Simulation summary

LiLa4AgO8 [No. 65] by DFT (LDA) (remark: doubtful) → calculated band gap 1.1 eV
NbWCo4 [No. 216], uniaxial [110] strain of -2.25%, laterally clamped by DFT-PBEsol (remark: doubtful) → energy relative to the unstrained cell 9.641 meV/atom
PbBi2S2Te2 [R-3m] by rVV10 → shear modulus (Hill average) 21.04 GPa, Young's modulus (Hill average) 53.20 GPa, elastic constant C11 78.66 GPa, elastic constant C12 22.76 GPa, elastic constant C13 25.22 GPa
cubic CrN by DFT (r2SCAN) (remark: not the ground state) → volume 9 Å³/atom [observed: volume 8.92 Å³/atom (diffraction)]